Crystal & Space group & System & Theory & Calculated electronic band gap [eV] & lab value \\
\hline
scheelite-type PbMoO4 & - & at 9 GPa & HSE06 & 3.1 & - \\
Al5C3N & P63mc & +1.5% biaxial strain in the (10-10) plane & GW (G₀W₀@PBEsol) & 1.5 & unstrained Al5C3N (alloy, P63/mmc): band gap = 2.2 eV \\
zinc blende GaSb & F-43m & -1.2% biaxial strain in the (111) plane & HSE06 & 0.9 & unstrained GaSb (zincblende, F-43m): band gap = 0.7 eV (300 K) \\
Zn2HfTiN4 & P2/m & - & rSCAN & 1.1 & - \\
wurtzite CdSe & P63mc & +2% biaxial strain in the (10-10) plane, other dimensions held & HSE06 & 1.4 & unstrained CdSe (P63mc): band gap = 1.74 eV (300 K) \\
In3AlP2Sb2 & Pmm2 & on the lattice of In3AlAs2Sb2 & GW (G₀W₀@HSE06) & 0.6 & - \\
ScAuGe & F-43m & -1.6% uniaxial strain along [111] & EV93 & 0.3 & - \\
CdZn2S2Se & I-4m2 & at 1 GPa & HSEsol & 2.3 & - \\